Within DFT-PBEsol, hexagonal MnTe [P6_3/mmc, No. 194] (remark: doubtful) is found to have a density of states within about 0.2 eV of the Fermi level of 0.365 states/eV per atom. Within rSCAN, trigonal ZrSi3CGe3 [P3m1, No. 156] is found to have a density of states within about 0.2 eV of the Fermi level of 0.057 states/eV per atom. Within mBEEF, tetragonal SmCoGe [P4/nmm, No. 129] (on the lattice of SmCoSi) is found to have a density of states within about 0.2 eV of the Fermi level of 1.736 states/eV per atom, a spin polarisation near the Fermi level of 72.18 % and a largest spin moment on one atom of 5.644 μB. 3R-NbS2 was studied in vdW-DF-cx, where its density of states within about 0.2 eV of the Fermi level equals 0.928 states/eV per atom and its mean Fermi velocity equals 2.326 10⁵ m/s. orthorhombic YNiGe2 [Cmcm, No. 63] was studied in AM05, where its density of states within about 0.2 eV of the Fermi level equals 0.426 states/eV per atom. When unstrained Fe2AlB2 (orthorhombic Fe2AlB2 type, Cmmm) is measured, the ordered moment is 1.4 μB (for Fe, neutron powder diffraction). Within DFT-r2SCAN, orthorhombic Fe2AlB2 [Cmmm, No. 65] (+3.6% uniaxial strain along [100]) is found to have a density of states within about 0.2 eV of the Fermi level of 0.164 states/eV per atom, a spin polarisation near the Fermi level of 46.28 %, a largest spin moment on one atom of 1.606 μB, an energy relative to the unstrained cell of 14.01 meV/atom and a uniaxial stress, positive in tension of 13.56 GPa. trigonal SnPt2S2Se4 [P-3m1, No. 164] was studied in rev-vdW-DF2, where its density of states within about 0.2 eV of the Fermi level equals 0.154 states/eV per atom. Within DFT (LDA), monoclinic Pd3NiGe4 [Pm, No. 6] is found to have a density of states within about 0.2 eV of the Fermi level of 0.327 states/eV per atom. IrNi5 [P-62m] (-1.5% biaxial strain in the (0001) plane) was studied in rMS-RPBEl, where its density of states within about 0.2 eV of the Fermi level equals 1.295 states/eV per atom, its spin polarisation near the Fermi level equals -48.57 % and its largest spin moment on one atom equals 0.768 μB. Ti2VAu [P42/mmc] was studied in vdW-DF3-opt1, where its density of states within about 0.2 eV of the Fermi level equals 0.809 states/eV per atom. Within DFT (LDA), beta-SrSi2 [I4_1/amd, No. 141] is found to have a density of states within about 0.2 eV of the Fermi level of 0.302 states/eV per atom. Within DFT-HSE06, ZrNbC2 [P-6m2] (at 5 GPa) is found to have a density of states within about 0.2 eV of the Fermi level of 0.416 states/eV per atom and a mean Fermi velocity of 5.525 10⁵ m/s. Within DFT-PBEsol, tetragonal InMn2Rh3 [P4/mmm, No. 123] (+1.6% uniaxial strain along [001]) is found to have a density of states within about 0.2 eV of the Fermi level of 0.635 states/eV per atom, a spin polarisation near the Fermi level of 75.79 %, a largest spin moment on one atom of 3.420 μB, a magnetocrystalline anisotropy (positive for an easy axis) of 0.110 meV/atom, a magnetocrystalline anisotropy per volume (positive for an easy axis) of 1.228 MJ/m³ and an orbital moment of the most magnetic element of 0.028 μB. orthorhombic Fe3Pd3Mn2 [Pmmm, No. 47] (+1.6% biaxial strain in the (001) plane) was studied in DFT-r2SCAN (remark: not the ground state), where its density of states within about 0.2 eV of the Fermi level equals 0.587 states/eV per atom, its spin polarisation near the Fermi level equals -57.34 %, its largest spin moment on one atom equals 3.984 μB and its mean in-plane stress, positive in tension equals 3.040 GPa. As measured, Fe3Pt (Pm-3m) has an ordered moment of 2.7 μB (for Fe). Within DFT-r2SCAN, L12-ordered Fe3Pt (spins parallel) is found to have a density of states within about 0.2 eV of the Fermi level of 0.932 states/eV per atom, a mean Fermi velocity of 2.930 10⁵ m/s, a spin polarisation near the Fermi level of -80.06 % and a largest spin moment on one atom of 3.052 μB. Within vdW-DF-C09, rhombohedral Al2B3N3P2 [R3m, No. 160] is found to have a density of states within about 0.2 eV of the Fermi level of 0.129 states/eV per atom. trigonal TiRe2S4Se2 [P3m1, No. 156] (at 4 GPa) was studied in r2SCAN+rVV10, where its density of states within about 0.2 eV of the Fermi level equals 0.612 states/eV per atom. rhombohedral Li4RhAg3 [R-3m, No. 166] was studied in DFT-PBEsol, where its density of states within about 0.2 eV of the Fermi level equals 0.281 states/eV per atom, its shear modulus (Hill average) equals 18.79 GPa, its Young's modulus (Hill average) equals 51.33 GPa, its elastic constant C11 equals 112.0 GPa, its elastic constant C12 equals 48.42 GPa and its elastic constant C13 equals 32.53 GPa. orthorhombic Pd2PtCo5 [Cmmm, No. 65] was studied in DFT-r2SCAN, where its density of states within about 0.2 eV of the Fermi level equals 0.665 states/eV per atom, its spin polarisation near the Fermi level equals -62.02 % and its largest spin moment on one atom equals 2.118 μB. monoclinic Pd2PtAl2 [C2, No. 5] was studied in DFT-PBEsol, where its density of states within about 0.2 eV of the Fermi level equals 0.209 states/eV per atom. Pb2SO [Pmma] was studied in DFT-PBEsol, where its density of states within about 0.2 eV of the Fermi level equals 0.060 states/eV per atom. Mo8Co [I4/mmm] was studied in DFT-PBEsol (remark: doubtful: two programs disagree under PBEsol), where its density of states within about 0.2 eV of the Fermi level equals 0.878 states/eV per atom and its largest spin moment on one atom equals 1.540 μB. hexagonal LaHgPb [P6_3mc, No. 186] was studied in OFR2, where its density of states within about 0.2 eV of the Fermi level equals 0.594 states/eV per atom. tetragonal Sr2Zn4Ga3Sn [P-4m2, No. 115] (at 2 GPa) was studied in DFT-r2SCAN, where its density of states within about 0.2 eV of the Fermi level equals 0.326 states/eV per atom.